First-principles data

At the MS2 level, inverse spinel cobalt gallate (Imma) shows a mean atomic volume of 10.3 A^3/atom.
According to DFT (LDA), trirutile cobalt tantalate has a mean atomic volume of 10.9 A^3/atom. When it is measured, the volume is 11.43 Å³/atom (diffraction).
According to DFT (LDA), Mn2SiO4 (manganese orthosilicate) (Pnma) has a mean atomic volume of 10.8 A^3/atom. In experiments on Mn2SiO4 (Pnma), the volume is 11.62 Å³/atom (diffraction).
At the BLYP level, Li2EuGeS4 (I-42m) shows a mean atomic volume of 22.1 A^3/atom.
According to revPBE+D3, TmNi2B2C (thulium nickel borocarbide) (I4/mmm) has a mean atomic volume of 10.3 A^3/atom.
At the PBE0 level, vacancy-ordered double perovskite cesium tellurium bromide shows a mean atomic volume of 39.2 A^3/atom. When it is measured, the volume is 35.71 Å³/atom (diffraction).
At the vdW-DF2 level, demicheleite-(I) (BiSI) (Pnma) shows a mean atomic volume of 36.1 A^3/atom. As measured, it has a volume of 29.62 Å³/atom (diffraction).
At the DFT-HSE06 level, tetragonal TlSe (I4/mcm) shows a mean atomic volume of 29.7 A^3/atom. When TlSe (I4/mcm) is measured, the volume is 28.02 Å³/atom (diffraction).
According to optB86b-vdW, Heusler Ru2VSi has a mean atomic volume of 12.9 A^3/atom.
According to DFT (LDA), spinel FeV2O4 has a mean atomic volume of 9.6 A^3/atom. When it is measured, the volume is 10.79 Å³/atom (diffraction).
According to optB88-vdW, Pb4Ga4GeS12 (P-42_1c) has a mean atomic volume of 24.1 A^3/atom. Experiment gives it a volume of 23.43 Å³/atom (293 K, diffraction).
At the AM05 level, perovskite europium titanate (Pm-3m) shows a mean atomic volume of 11.7 A^3/atom. Measurements on it find a volume of 11.91 Å³/atom (diffraction).